Cd₂SeTe (P3m1, trigonal), +3% biaxial (0001) strain at constant perpendicular cell length
functional: DFT-HSE06
calculated smallest direct gap: 0.809 eV

Ru₂Si (P6₃/mmc, hexagonal)
functional: DFT (LDA)
volume: 12.8 Å³ per atom

Zn₂Cd₂S₃Se (P3m1, trigonal), biaxial ε∥ = +1.5%, (0001) plane
functional: Stillinger-Weber (force field)
volume: 23.3 Å³ per atom

Ti₃S₂Se₂Te₂ (C2/m, monoclinic)
functional: r2SCAN+rVV10
density of states within about 0.2 eV of the Fermi level: 0.274 states/eV per atom

HfMoSi (Pnma)
functional: DFT-PBE
density of states within about 0.4 eV of the Fermi level: 0.447 states/eV per atom

Al₃Cu₂Rh (Fmm2, orthorhombic), at 2.5 gigapascals
functional: DFT-r2SCAN
lattice constant a: 4.649 Å
lattice constant b: 9.197 Å
lattice constant c: 7.590 Å
density: 6.365 g/cm³
mean distance to the nearest neighbour: 2.451 Å
shortest distance from Cu to its first shell of neighbours: 2.324 Å

RbAu3BrICl2 (P4/mmm)
functional: DFT-PBEsol
density of states within about 0.2 eV of the Fermi level: 0.255 states/eV per atom
elastic constant C11: 111.7 GPa
elastic constant C12: 45.25 GPa
elastic constant C13: 13.92 GPa
elastic constant C33: 20.57 GPa
elastic constant C44: 0.14 GPa

Au₃TlNI (P3m1, trigonal)
functional: PET-OMAD-S (machine-learned potential)
elastic constant C44: 7.28 GPa

TiZrGe (Cmcm), -2.4% biaxial strain in the (001) plane
functional: PET-MAD-S 1.6 (machine-learned potential)
energy relative to the unstrained cell: 14.83 meV/atom
mean in-plane stress, positive in tension: -5.670 GPa

lutetium niobate (P4̄m2, tetragonal), at 5 gigapascals
functional: GW (G0W0 from PBE)
remark: doubtful: the step to a band edge, which was taken from another method's bands, may not hold here
calculated smallest direct gap: 1.475 eV

BePbS₂ (I4/mcm, tetragonal)
functional: DFT-PBE
calculated band gap: 0.00 eV

Ge₂SiC (P3m1, trigonal), at 0.5 gigapascals
functional: rev-vdW-DF2
change in volume: -0.941 %

TiWSi₂ (Pm, monoclinic), +0.8% strain applied along the [100] axis
functional: DFT-PBEsol
density of states within about 0.4 eV of the Fermi level: 0.562 states/eV per atom
energy relative to the unstrained cell: 0.973 meV/atom
uniaxial stress, positive in tension: 2.836 GPa

double perovskite BYNO, biaxial ε∥ = -2%, (111) plane
functional: DFT-PBEsol
remark: without LO-TO splitting
highest zone-center phonon frequency: 828 cm⁻¹
experimental value: unstrained Ba2YNbO6 (Fm-3m): highest zone-centre phonon 806 cm⁻¹ (powder, Raman)

In₃GaAs₃Bi (Amm2, orthorhombic)
functional: PW91
volume: 30.4 Å³ per atom

PtSc₅Sb₃ (P6₃/mcm, hexagonal), in the unit cell of Sc₅NiSb₃
functional: DFT-PBE
density of states within about 0.4 eV of the Fermi level: 0.912 states/eV per atom

HgNa₄As₂ (R3̄m, rhombohedral), in the unit cell of Na₄HgP₂
functional: DFT-PBEsol
remark: doubtful
static dielectric constant: 10.0

Co2SSe (P4mm)
functional: PBE+D3(BJ)
density: 5.998 g/cm³
mean distance to the nearest neighbour: 2.194 Å
lattice constant a: 3.598 Å
lattice constant c: 4.895 Å
mean distance from the Co site to its 8 nearest neighbours: 2.388 Å

InCr₂LiF₈ (I422, tetragonal), biaxial ε∥ = +2.4%, (001) plane
functional: LDA+U
calculated band gap: 1.46 eV

Cd₃S₂Se (P3m1, trigonal), biaxial ε∥ = -2%, (0001) plane
functional: Stillinger-Weber (force field)
volume: 25.0 Å³ per atom

Mo₂TaN₃ (P3̄m1, trigonal)
functional: DFT-PBE
calculated band gap: 0.00 eV

TaRuS4 (P21/c)
functional: revPBE
density of states within about 0.4 eV of the Fermi level: 0.500 states/eV per atom

Ga₂InAlO₆ (P3̄m1, trigonal), biaxial ε∥ = -1%, (0001) plane
functional: PET-MAD-S 1.6 (machine-learned potential)
volume: 10.5 Å³ per atom

gallium orthophosphate (Pnma, orthorhombic), in the unit cell of InPO₄
functional: DFT-PBEsol
calculated band gap: 2.47 eV
experimental value: unstrained GaPO4 (P3121): band gap 7.1 eV

Pt6TaGeSi (P-6)
functional: DFT (LDA)
density of states within about 0.2 eV of the Fermi level: 0.339 states/eV per atom

Ga₂SeS (P3m1, trigonal), biaxial ε∥ = -4.5%, (0001) plane
functional: PBE+D3(BJ)
energy relative to the unstrained cell: 40.52 meV/atom
mean in-plane stress, positive in tension: -6.577 GPa

LaPb2TaO6 (R-3), R-3 order with 64% unlike pairs
functional: DFT-PBE
density: 8.512 g/cm³
mean distance to the nearest neighbour: 2.149 Å
lattice constant a: 6.230 Å
lattice constant c: 28.91 Å

ZnMgTe₂ (Pmn2₁, orthorhombic)
functional: DFT-PBE
lattice constant a: 4.468 Å
lattice constant b: 7.811 Å
lattice constant c: 7.319 Å
density: 4.484 g/cm³
mean distance to the nearest neighbour: 2.713 Å

brookite TiO2 (Pbca), -1% uniaxial strain along [001]
functional: DFT-PBE
hole mass (harmonic mean over directions): 1.529 m_e
energy relative to the unstrained cell: 0.717 meV/atom
uniaxial stress, positive in tension: -2.005 GPa
experimental value: unstrained TiO2 (anatase, I41/amd): hole mass 0.8 m_e (298 K)

cadmium metastannate (C2/m, monoclinic), +2% biaxial (010) strain at constant perpendicular cell length
functional: DFT-PBEsol
energy relative to the unstrained cell: 7.599 meV/atom
mean in-plane stress, positive in tension: 4.553 GPa

Sn₂ZnNi (P3̄m1, trigonal), biaxial ε∥ = -2%, (0001) plane
functional: DFT-PBE
density of states at the Fermi level: 0.416 states/eV per atom
mean Fermi velocity: 8.448 10⁵ m/s
mean in-plane stress, positive in tension: -3.228 GPa

PbTi₂Li₄SiO₁₀ (P4̄m2, tetragonal)
functional: DFT-r2SCAN
mean electron effective mass: 1.94 electron masses